Computed values

formula  space group  method  mean atomic volume [Å³/atom]  experiment
Nb₂AlLiSe₄Cl₃  No. 146  optB86b-vdW  24  -
Cu₃Ir₂  No. 166  r2SCAN  13  -
N₄O₄  No. 14  r²SCAN+rVV10  14  -
MoNbZrHf₂C₅  No. 186  r2SCAN  12  -
MgH₂ (magnesium hydride)  No. 164  r2SCAN  12  MgH2 (P42/mnm): volume 10.27 Å³/atom (diffraction)
Sn₂HfMg₂Se₈  No. 19  r²SCAN+rVV10  26  -
Hf₂Dy₂O₇  No. 227  r2SCAN  13  -
Dy5Al3O12  Ia-3d  r2SCAN  12  -
Rh₂Cs₃Se₄  No. 15  r2SCAN  33  -
WCu₂O₄  No. 15  r²SCAN+U+rVV10  12  WCu2O4 (P1): volume 12.58 Å³/atom (diffraction)
WAcN₃  No. 76  HSE06  13  -
La₂Cs₂S₃  No. 164  r²SCAN+rVV10  37  -